Formula	Symmetry	Functional	est. Ce(III) 5d-to-4f transition energy in emission [eV]
Cs3YI6	P21/c	an estimate of Ce³⁺'s light (PBEsol ΔSCF and a learned potential's force constants, scaled to measurement)	3.31
Al2 Ba2 Ge1 Li2 Mg2 N8 Si1	#5	an estimate of Ce³⁺'s light (PBEsol ΔSCF and a learned potential's force constants, scaled to measurement)	2.09
Ba1 La1 Na1 O5 Si1	#46	an estimate of Ce³⁺'s light (r²SCAN+U ΔSCF and a learned potential's force constants, scaled to measurement)	2.31
Ba3 I2 O5 Sc2	#139	an estimate of Ce³⁺'s light (r²SCAN+U ΔSCF and a learned potential's force constants, scaled to measurement)	2.90
Cs2 Gd1 H6 K1	#225	an estimate of Ce³⁺'s light (r²SCAN+U ΔSCF and a learned potential's force constants, scaled to measurement)	1.93
Ca2 F4 Li1 Lu2 Na1 O8 Si2	#4	an estimate of Ce³⁺'s light (PBEsol ΔSCF and a learned potential's force constants, scaled to measurement)	3.51
Cs2KLuH6	Fm-3m	an estimate of Ce³⁺'s light (PBEsol ΔSCF and a learned potential's force constants, scaled to measurement)	2.01
Al2 Ca1 Li2 Mg1 N4	#2	an estimate of Ce³⁺'s light (PBEsol ΔSCF and a learned potential's force constants, scaled to measurement)	1.76